Computed values

HSE gives Ba<sub>8</sub>Mn<sub>13</sub>Pd<sub>3</sub>O<sub>40</sub> (barium manganese palladium oxide) (No. 10) a calculated bandgap of 2.52 eV.

r²SCAN gives SrIr<sub>3</sub>Ga<sub>2</sub> intermetallic (No. 191) a magnetic moment per atom of 0.00 μB/atom.

r²SCAN predicts that Sr<sub>2</sub>CrS<sub>3</sub> (strontium chromium sulfide) (No. 129) has a highest magnetic moment on any atom of 3.12 Bohr magnetons, a saturation magnetization of 0.00 T and a lowest energy among non-FM spin configurations, referenced to FM of -15 meV per magnetic atom.

r²SCAN predicts that CsLi<sub>3</sub>Cl<sub>4</sub> (cesium lithium chloride) (No. 119) has an E<sub>f</sub> of -2.10 eV per atom.

r²SCAN+rVV10 gives Zr<sub>2</sub>SnS<sub>6</sub> (zirconium tin sulfide) (No. 162) a B<sub>0</sub> of 35 GPa.

r²SCAN gives LiBe<sub>2</sub>AlS<sub>4</sub> (lithium beryllium aluminum sulfide) (No. 31) a crystallographic density D<sub>x</sub> of 2.22 g/cm³, an energy above the convex hull of competing phases of 46 meV per atom and an atomisation energy per atom of 4.38 eV per atom.

Experiment gives ScPd (Pm-3m) a volume of 17.69 Å³/atom (diffraction). GGA-PBE gives CsCl-type ScPd a mean atomic volume of 18.2 A^3/atom.

r²SCAN gives CsPtO<sub>2</sub> (cesium platinum oxide) (No. 12) a calculated minimum direct band gap of 0.52 eV.

r²SCAN predicts that TiNiZn intermetallic (No. 107) has a crystallographic density D<sub>x</sub> of 7.14 g/cm³, an energy above the convex hull of competing phases of 85 meV per atom, an atomisation energy per atom of 3.90 eV per atom and a D(E<sub>F</sub>) of 0.49 per eV per atom.

r²SCAN gives RbBa<sub>2</sub>Br<sub>5</sub> (rubidium barium bromide) (No. 14) a r2SCAN electronic dielectric constant of 3.11.

GGA-PBE gives Si5B2Se (I-42m) a mean atomic volume of 16.5 A^3/atom.

r²SCAN+rVV10 predicts that TlPb<sub>2</sub>Te<sub>4</sub> (thallium lead telluride) (No. 164) has a magnetic moment per atom of 0.00 μB/atom.

r²SCAN predicts that spinel nickel cobalt sulfide has a crystallographic density D<sub>x</sub> of 5.04 g/cm³, an energy above the convex hull of competing phases of -2 meV per atom, an atomisation energy per atom of 4.24 eV per atom and a D(E<sub>F</sub>) of 0.42 per eV per atom.

When VO2 (P21/c) is measured, the density is 4.65 g/cm³ (monoclinic, X-ray density). r²SCAN+U predicts that VO<sub>2</sub> (vanadium dioxide) (No. 14) has a crystallographic density D<sub>x</sub> of 4.16 g/cm³.

Measurements on KF (Fm-3m) find an electronic permittivity of 1.85 (square of refractive index). r²SCAN gives KF (potassium fluoride) (No. 225) a r2SCAN electronic dielectric constant of 1.95.

LDA against the same mixture predicts that Pb<sub>2</sub>HgF<sub>6</sub> (lead mercury fluoride) (No. 190) (compare: mixture) has a LDA energy relative to the mixture of competing phases of 6 meV per atom.